trigonal CdPt2 in P-3m1, no. 164 was studied in HSE12, where its theoretical bandgap equals 0.00 eV.
Within PBEsol, monoclinic CdNa2GeSe2S2 in C2, no. 5 is found to have a crystallographic density D_x of 4.222 g/cm³, a mean distance to the closest neighbouring atom of 2.498 angstrom, a lattice parameter a of 9.538 angstrom, a b lattice parameter of 7.501 angstrom, a c lattice constant of 6.570 angstrom and a conventional-cell β of 130.7 deg.
Within PBEsol, Pd6Ge2Si in P-6 is found to have an intrinsic resistivity at 300 K of 21.6 μΩ-cm.
Within LDA, cubic AgIBr6 in Fm-3m, no. 225 is found to have a density of states within about 0.2 eV of the Fermi energy of 0.650 states/eV per atom, a Hill shear modulus of 11.10 GPa, an E_VRH of 29.68 GPa, an elastic constant C11 of 74.06 GPa, an elastic constant C12 of 8.57 GPa and an elastic constant C44 of 4.26 GPa.
Within r2SCAN+rVV10, orthorhombic Sn3MgO4 in Pmm2, no. 25 is found to have a lattice parameter a of 3.771 angstrom, a b lattice parameter of 7.604 angstrom, a c lattice constant of 4.760 angstrom, a crystallographic density D_x of 5.406 g/cm³ and a mean distance to the closest neighbouring atom of 2.094 angstrom.
tetragonal LaSi2NbO8 in I-4, no. 82 was studied in HSE06, where its theoretical bandgap equals 3.89 eV.
orthorhombic AgCNTe in Pnnm, no. 58 was studied in r²SCAN, where its volume per atom equals 25.8 A^3/atom.
wurtzite GaN (-1.2% [1-100] uniaxial strain) was studied in PBEsol, where its elastic strain energy equals 1.499 meV atom⁻¹ and its stress along the uniaxial loading direction (positive for tension) equals -3.417 GPa.
rhombohedral La2SbAs in R-3m, no. 166 was studied in rMS-RPBEl, where its density of states within about 0.2 eV of the Fermi energy equals 0.118 states/eV per atom.
monoclinic AlGa2InSb2As2 in Cm, no. 8 was studied in mBEEF (remark: doubtful: the cell isn't fully relaxed), where its volume per atom equals 27.2 A^3/atom.
TaPd in P4/nmm (-3% biaxial strain in the (001) plane) was studied in PBEsol (remark: without LO-TO splitting), where its maximum zone-center phonon frequency (no LO-TO splitting) equals 209 cm^-1.
tetragonal MnCoCaGe2 in I-4m2, no. 119 (+0.5% isotropic strain within the (001) plane) was studied in PBEsol+DMFT, where its maximum long-time d-shell magnetic moment in the paramagnetic phase equals 2.274 μB and its maximum short-time (τ = 0) d-shell moment equals 2.803 μB.
orthorhombic Zn2BeS3 in Imm2, no. 44 was studied in PBEsol, where its speed of sound (shear waves, polycrystal) equals 3.365 km/s and its Debye temperature (elastic) equals 431.1 K.
orthorhombic NiP in Cmcm, no. 63 (fixed MoP cell) was studied in LDA, where its density of states within about 0.2 eV of the Fermi energy equals 0.519 states/eV per atom and its avg. Fermi velocity v_F equals 4.967 10⁵ m/s.
cubic Fe4NbSc in F-43m, no. 216 was studied in PBEsol, where its total magnetic moment per atom equals 0.92 μ_B/atom. In experiments on Sc0.5Nb0.5Fe2 (alloy, P63/mmc), the saturation moment per atom is 0.1433 μB (4 K, magnetometry).
Within vdW-DF-C09, orthorhombic Zn4HgS3Te2 in Imm2, no. 44 is found to have a volume per atom of 24.3 A^3/atom.
Within r²SCAN, rhombohedral Cd5SSeTe3 in R3m, no. 160 (-1.6% [0001] uniaxial strain) is found to have an elastic strain energy of 1.404 meV atom⁻¹ and a stress along the uniaxial loading direction (positive for tension) of -0.875 GPa.
Within r²SCAN, Pt3Ge in Pm-3m (on the lattice of Ni3Ge) (remark: without LO-TO splitting) is found to have a maximum zone-center phonon frequency (no LO-TO splitting) of 360 cm^-1.
tetragonal InAs in I4/m, no. 87 was studied in PBEsol (remark: without LO-TO splitting), where its maximum zone-center phonon frequency (no LO-TO splitting) equals 164 cm^-1. In experiments on InAs (F-43m), the highest zone-centre phonon is 214.8 cm⁻¹.
hexagonal InCuHf in P6_3mc, no. 186 was studied in SevenNet-l3i5 (machine-learned potential) (remark: doubtful: it relaxed to a cell whose proportions differ from the given one's by over 8%), where its minimum optical phonon frequency ω_min at the Γ point (imaginary modes negative) equals 79.24 cm^-1.
cubic CdCo3N in Pm-3m, no. 221 was studied in r²SCAN, where its density of states within about 0.2 eV of the Fermi energy equals 0.557 states/eV per atom, its spin polarisation of the electronic states near the Fermi level equals -53.75 % and its largest atomic spin magnetic moment equals 1.302 μB.
NaTaF6 in Fm-3m was studied in HSE06+BSE, where its binding energy of the lowest zero-momentum exciton equals 4.610 eV, its lowest bright exciton energy equals 4.793 eV and its n_BSE(589 nm) equals 1.447.
orthorhombic Cd2ZnMg2O5 in Imm2, no. 44 was studied in r2SCAN+D3(BJ)-ATM, where its CBM effective mass equals 0.24 m0.
Within r²SCAN, triclinic InPtNb3Hf in P1, no. 1 (remark: without LO-TO splitting) is found to have a maximum zone-center phonon frequency (no LO-TO splitting) of 227 cm^-1.